Calculated properties

compound; symmetry; system; functional; remark; result; observed
TiFeCoGa; F-43m; -; HSEsol; without LO-TO splitting; maximum zone-center phonon frequency (no LO-TO splitting) 312 1/cm; -
C3Si7; Imm2; -; HSE06; -; volume per atom 14.2 Å³/atom; -
SnO2; Pbca; +0.5% (001) biaxial strain; SevenNet-l3i5 (machine-learned potential); -; minimum optical phonon frequency ω_min at the Γ point (imaginary modes negative) 79.98 1/cm; -
PtAg5; P-6m2; -; r2SCAN-L; -; D(E) averaged from about 0.2 eV below to about 0.2 eV above EF 0.328 states/eV per atom; -
Sc2PbTiO6; R3; +3.6% (0001) biaxial strain; r2SCAN; without LO-TO splitting; maximum zone-center phonon frequency (no LO-TO splitting) 639 1/cm; -
P2SSe2; C2/m; -; r2SCAN+D3(BJ); -; heat of formation -0.03 eV atom⁻¹; -
Ba4MgTe5; R-3m; -; PBEsol; -; heat of formation -1.56 eV atom⁻¹; -
MgPSe3; R-3; -; LDA; -; volume per atom 22.4 Å³/atom; volume = 23.91 Å³/atom (diffraction)
ε-Co3N; -; -0.75% (11-20) biaxial strain; MS1; -; "D(E) averaged from about 0.2 eV below to about 0.2 eV above EF 0.571 states/eV per atom; spin polarization near the Fermi level -13.99 %; largest atomic spin magnetic moment 1.127 Bohr magnetons"; -
NbMoS3Se; P3m1; uniaxially strained by -1.5% along [11-20]; r2SCAN+D3(BJ); -; ⟨ε⊥⟩ 0.301 %; -
Rb2ZnBr4; I4/mmm; -; AM05; -; minimum optical phonon frequency ω_min at the Γ point (imaginary modes negative) 36.95 1/cm; -
Fr2Rb2CuAg3Te4; Cm; -; PBEsol; -; bulk modulus K 28 GPa; -
Be2HgZnSe4; Cm; -; PBEsol; -; minimum optical phonon frequency ω_min at the Γ point (imaginary modes negative) 27.56 1/cm; -
Sr4AsI5; C2/m; -; PET-OMat-S (machine-learned potential); -; bulk modulus K 14 GPa; -
BaPtTe6; P-1; -; MS2; doubtful: it includes the strain energy of another functional's geometry; heat of formation -0.46 eV atom⁻¹; -
Y2Ru2Zn; Immm; +3.6% shear strain between [010] and [100]; r2SCAN+rVV10; -; "D(E) averaged from about 0.2 eV below to about 0.2 eV above EF 0.801 states/eV per atom; strain energy Es 3.528 meV/atom; shear stress component 1.636 GPa"; -